Task: estimate the EAM (force field) result for Co5 Cu1 Pt6 (Cmmm, no. 65) (remark: without LO-TO splitting).
Answer: highest zone-center phonon frequency 244 cm-1

Q: What does r²SCAN+D3(BJ) give for a neutral vacancy on the Cs sublattice (VCs) in Dion–Jacobson layered perovskite CsBiNb2O7 (supercell of 44 atoms)?
A: The calculated widest gap near the Fermi level is 2.798 eV and the calculated gap between filled and empty levels is 0.175 eV.

Task: estimate the PBEsol result for Hg1 S2 Zn1 (010) (Pna21, no. 33) (7.9-Å-thick slab).
Answer: electron affinity 4.31 eV

Q: What does r2SCAN give for a neutral Sc interstitial in Sc3Ge2 (R-3) (30-atom cell)?
A: The density of states within about 0.4 eV of the Fermi level is 0.715 states/eV per atom.

Task: estimate the r²SCAN+SOC result for Cu2 Si2 Yb1 (100) (I4/mmm, no. 139) (5.9-Å-thick slab).
Answer: calculated band gap 0.00 eV
In the lab, bulk Cu2 Si2 Yb1 (I4/mmm) shows a band gap of 0 eV (a metal, no gap).

Q: What does r2SCAN give for the (100) surface plane of Sr2CuWO6 (strontium copper tungstate) (I4/m, no. 87) (8.0-Å-thick slab)?
A: The net magnetic moment is 0.10 μB/atom.

Task: estimate the BEEF-vdW result for H1 Ho1 O1 (110) (F-43m, no. 216) (3.7-Å-thick slab).
Answer: largest spin moment on one atom 3.811 μB

Task: estimate the PET-OMAD-S (machine-learned potential) result for a sheet of AuHS (Aem2) (1 layer) (remark: doubtful: it includes the strain energy of another functional's geometry).
Answer: formation energy -0.09 eV/atom

Q: What does r2SCAN give for the (10-10) surface of V4Au2CN (P-3m1) (7.6 Å film)?
A: The calculated band gap is 0.00 eV.

Q: What does MACE-MPA-0 (machine-learned potential) give for Al3 Nb2 Pt1 (R-3m, no. 166)?
A: The shear modulus (Hill average) is 86.07 GPa, the Young's modulus (Hill average) is 217.3 GPa, the elastic constant C11 is 269.1 GPa, the elastic constant C12 is 101.4 GPa, the elastic constant C13 is 88.85 GPa and the elastic constant C33 is 277.1 GPa.

Q: What does vdW-DF3-opt2 give for Au2 Cu1 Sn3 (11-20) (P6322, no. 182) (11.1-Å-thick slab)?
A: The work function is 4.56 eV.

Task: estimate the r²SCAN+rVV10 result for the (11-20) surface of Co5Pd3 (R3m) (5.2 Å film).
Answer: density of states within about 0.2 eV of the Fermi level 0.722 states/eV per atom, spin polarisation near the Fermi level -53.93 % and largest spin moment on one atom 2.247 μB

Task: estimate the PBEsol result for cotunnite hafnium oxide (010) (Pnma, no. 62) (4.9-Å-thick slab).
Answer: ionization energy 7.51 eV

Task: estimate the PBEsol result for CsSnBi (P63mc).
Answer: bulk modulus 21 GPa

Q: What does HSE06 give for a (110) film of TiTaMnIr (about 9 Å thick, with Pd for the outermost Ir)?
A: The density of states within about 0.2 eV of the Fermi level is 0.376 states/eV per atom.

Task: estimate the HSE06+D3(BJ) result for a neutral I-on-Cl antisite in ZrI2Cl (Amm2) (32-atom cell) (remark: doubtful).
Answer: calculated widest gap near the Fermi level 0.791 eV